Calculated properties

formula; space group; system; theory; result; lab value
magnesium cobalt iridium oxide (Mg2Co2Ir2O9); P-3c1; -; PBE+U; "a-axis lattice constant 5.119 Å; lattice parameter c 13.96 Å"; -
WSeTe; Pm; +1% biaxial strain in the (001) plane; PBE+D3(BJ); "a-axis lattice constant 6.156 Å; cell length b 3.402 Å; lattice parameter c 13.26 Å; ρ_calc 9.376 g/cm^3; average distance from each atom to its closest neighbor 2.642 Å; min. Te–1NN distance 2.703 Å"; -
potassium gallium selenide (KGaSe2); I-42d; -; DFT (r2SCAN); "a-axis lattice constant 7.276 Å; lattice parameter c 8.718 Å; ρ_calc 3.839 g/cm^3; average distance from each atom to its closest neighbor 2.628 Å; min. Ga–1NN distance 2.417 Å; maximum first-shell Ga–neighbour separation r_max 2.417 Å"; -
AlAs2GaIn2P2; Pm; biaxially strained by +3.6% in the (010) plane; DFT (PBE); "a-axis lattice constant 7.019 Å; cell length b 4.033 Å; lattice parameter c 7.409 Å; ρ_calc 4.261 g/cm^3; average distance from each atom to its closest neighbor 2.509 Å; min. As–1NN distance 2.507 Å"; -
NaCl-type BrRb; -; -; DFT (PBEsol); "a-axis lattice constant 6.847 Å; ρ_calc 3.421 g/cm^3; average distance from each atom to its closest neighbor 3.424 Å"; a = 6.889 Å (fcc, 298 K), density = 3.36 g/cm³
potassium lithium cobalt fluoride (KLiCoF4); P63; -; PBE+U; "a-axis lattice constant 5.491 Å; lattice parameter c 9.355 Å"; -
tin sulfide (SnS); Pnma; +1% uniaxial strain parallel to [001]; DFT (PBEsol); "a-axis lattice constant 11.09 Å; cell length b 3.972 Å; lattice parameter c 4.269 Å; ρ_calc 5.326 g/cm^3; average distance from each atom to its closest neighbor 2.633 Å; min. Sn–1NN distance 2.633 Å"; "SnS (Pnma): a = 11.2, b = 3.987, c = 4.334 Å (diffraction, on the paper's own axes); unstrained SnS (herzenbergite, Pnma): density = 5.197 g/cm³ (calculated from X-ray cell)"
zinc germanide (Zn3Ge2); P4/mbm; pressurized to 12 GPa; DFT (PBE); "a-axis lattice constant 6.519 Å; lattice parameter c 3.707 Å; ρ_calc 7.197 g/cm^3; average distance from each atom to its closest neighbor 2.539 Å; min. Zn–1NN distance 2.531 Å; maximum first-shell Zn–neighbour separation r_max 2.741 Å"; -
CdGeO6SnZn; R3; -; DFT (PBEsol); "a-axis lattice constant 5.260 Å; lattice parameter c 14.33 Å; ρ_calc 6.748 g/cm^3; average distance from each atom to its closest neighbor 1.976 Å; min. O–1NN distance 1.917 Å; maximum first-shell O–neighbour separation r_max 2.281 Å"; -
Ti-Ta-Nb-Co compound TiTaNb2Co4; Amm2; -1.6% uniaxial strain parallel to [001]; DFT (PBEsol); "a-axis lattice constant 4.172 Å; cell length b 6.573 Å; lattice parameter c 7.762 Å; ρ_calc 10.15 g/cm^3; average distance from each atom to its closest neighbor 2.527 Å; min. Ti–1NN distance 2.518 Å"; -
copper tin oxide (CuSn3O4); P4mm; -; rev-vdW-DF2; "a-axis lattice constant 3.845 Å; lattice parameter c 9.064 Å; ρ_calc 5.995 g/cm^3; average distance from each atom to its closest neighbor 2.136 Å; min. Sn–1NN distance 2.240 Å; maximum first-shell Sn–neighbour separation r_max 2.258 Å"; -
cadmium zinc fluoride (Cd2ZnF6); Immm; pressurized to 12 GPa; rev-vdW-DF2; "a-axis lattice constant 3.670 Å; cell length b 5.182 Å; lattice parameter c 10.80 Å; ρ_calc 6.532 g/cm^3; average distance from each atom to its closest neighbor 2.169 Å; min. F–1NN distance 2.123 Å"; -
Mg2O2SbSc; I4/mmm; pressurized to 4 GPa; DFT (r2SCAN); "a-axis lattice constant 3.981 Å; lattice parameter c 10.97 Å; ρ_calc 4.726 g/cm^3; average distance from each atom to its closest neighbor 2.211 Å"; -
O4SiTi; I41md; -; DFT (PBE); "a-axis lattice constant 6.249 Å; lattice parameter c 5.746 Å; ρ_calc 4.143 g/cm^3; average distance from each atom to its closest neighbor 1.803 Å; min. O–1NN distance 1.753 Å; maximum first-shell O–neighbour separation r_max 1.979 Å"; -
strontium copper oxide (SrCu2O3); Cmmm; biaxially strained by -1.2% in the (010) plane; DFT (r2SCAN); "a-axis lattice constant 3.885 Å; cell length b 11.60 Å; lattice parameter c 3.472 Å; ρ_calc 5.575 g/cm^3; average distance from each atom to its closest neighbor 2.023 Å; min. Sr–1NN distance 2.605 Å"; SrCu2O3 (Cmmm): a = 3.931, b = 11.563, c = 3.493 Å (powder, diffraction, on the paper's own axes)
Pb6S5Se; C2/m; pressurized to 4 GPa; DFT (r2SCAN); "a-axis lattice constant 18.14 Å; cell length b 4.164 Å; lattice parameter c 8.324 Å; ρ_calc 8.044 g/cm^3; average distance from each atom to its closest neighbor 2.920 Å; min. Pb–1NN distance 2.902 Å"; -